DFT results

orthorhombic Nb5Ge4(100) slab in Pnma
functional: DFT-r2SCAN
work function φ: 4.0 eV

monoclinic BaBiO2(NO3) in Cm
functional: DFT-HSE06
theoretical direct gap Eg^dir: 3.42 eV

wolframite-type MnMoO4(110) slab
functional: r²SCAN+U
γ_surf: 0.7 J/m^2

hexagonal TmPt2B(10-10) slab in P6222
functional: RPA, on RPBE's structures
CO adsorption energy E_ads calculated within the random-phase approximation (RPA): -1.41 eV

monoclinic ordered Zn2Sn0.125Si0.875O5 in Cm
functional: DFT-r2SCAN
formation enthalpy: -1.8 eV per atom

orthorhombic Ag2CrO4 in Pnma
functional: DFT-r2SCAN
rigidity modulus: 11 GPa
Young's modulus (Y): 31 GPa

rhombohedral ordered KBr0.2Cl0.8(10-17) slab in R-3m
functional: DFT-r2SCAN
γ_surf: 0.2 J/m^2

GdNi2 in Fd-3m
functional: DFT-r2SCAN
magnetization M: 2.4 Bohr magnetons per atom
measured: saturation moment per atom 2.307 μB (magnetization)

orthorhombic Ce3Rh4Si4(107) slab in Immm
functional: DFT-r2SCAN
γ_surf: 1.4 J/m^2

monoclinic CaMn4O8 in P21/c
functional: DFT-r2SCAN
rigidity modulus: 71 GPa
Young's modulus (Y): 179 GPa

hexagonal Sr2Pt7In12(21-31) slab in P-6
functional: PET-MAD
ΔE_ads of undissociated CH4 (relaxed and computed with an ML potential): -0.32 eV

cubic Pr4Rh7Sb6 in Im-3m
functional: DFT-r2SCAN
rigidity modulus: 53 GPa
Young's modulus (Y): 138 GPa